Compound	Space group	Functional	Volume [Å³ per atom]	expt.
orthorhombic NiZnSi	Pnma	r²SCAN	12.5	-
tetragonal La₂Cu₄Ga₃Sn	P4̄m2	r²SCAN	19.1	-
orthorhombic NiPd₅Ga₂	Pbam	r²SCAN	14.2	-
orthorhombic PuTc₄As₂	Cmmm	r²SCAN	17.0	-
tetragonal Nb₂Ga₅	P4/mbm	r²SCAN	17.0	-
PdBr2	C2/c	r2SCAN+rVV10	26.8	volume 27.39 Å³/atom (diffraction)
hexagonal PbTa₃S₆	P6₃/mcm	r²SCAN	21.8	-
tetragonal K₃FeCl₅	I422	r2SCAN+U+rVV10	26.9	-
monoclinic Rb₂Sc₂USe₆	C2/m	r2SCAN+rVV10	30.5	-
tetragonal Y₅InSn₂	I4/mcm	r²SCAN	29.0	-
tetragonal Pd₄CuAu₄	I4/mmm	r²SCAN	15.7	-
orthorhombic Fr₂Pd₃S₄	Fmmm	r2SCAN+rVV10	26.8	-